Calculated properties

formula  space group  case  measured  functional  remark  result
Pt₃TiSSe₇  Pm  -  -  PBE+D3(BJ)  doubtful: it relaxed to a cell whose proportions differ from the given one's by over 8%  DOS near EF (about ±0.4 eV) 0.260 states/eV per atom
(010)-oriented alpha-CdP₂ surface  -  slab thickness = 8.2 Å  -  PBE+D3(BJ)  doubtful: it includes the strain energy of another functional's geometry  specific surface energy 0.90 J m-2
RhPt intermetallic  R-3m  (11-20) surface, slab thickness = 5.5 Å  -  PBEsol  -  vacuum work function 5.18 eV
diamond cubic Si  -  -  volume = 20.02 Å³/atom (diffraction)  rSCAN  -  cell volume per atom 20.1 Å^3/atom
(100)-oriented AlB₂N₃ surface  I-4m2  slab thickness = 8.1 Å  -  r²SCAN  -  ionization energy 5.56 eV
Cd2Sb2O7  Fd-3m  neutral Sb vacancy, 44-atom cell  -  r²SCAN  -  net μ_spin per cell 5 μB; maximum site-projected spin moment 0.762 μB
CrTaC2  R-3m  (10-10) surface, 3.6 Å film  -  PBEsol  -  total magnetic moment per atom 0.29 μ_B/atom
TaNbAl₆ intermetallic  C2/m  neutral missing aluminum atom (next to 8 Al, 3 Nb and 1 Ta), pure-element reservoirs, 24-atom supercell  -  PBEsol  -  formation energy E_f 2.82 eV
TiO2-II  Pbcn  (010) surface, 11.2 Å film  TiO2 (rutile, P42/mnm): mean surface energy = 2.2 J/m² (anhydrous surface)  r²SCAN  -  specific surface energy 1.14 J m-2
tavorite FeSO₄F  C2/c  -  a = 7.365, b = 7.09, c = 7.368 Å (2 K, neutron powder diffraction, on the paper's own axes)  PBEsol  not the ground state; doubtful  length of lattice vector b 7.159 Å
zirconium tantalum tin selenide ZrTaSnSe₆  -  atomically thin sheet  -  r²SCAN  doubtful: it includes the strain energy of another functional's geometry  formation enthalpy -0.93 eV/atom
(010)-oriented cubic PdSe₂ surface  -  slab thickness = 6.3 Å  -  optB86b-vdW  doubtful: it includes the strain energy of another functional's geometry  specific surface energy 0.53 J m-2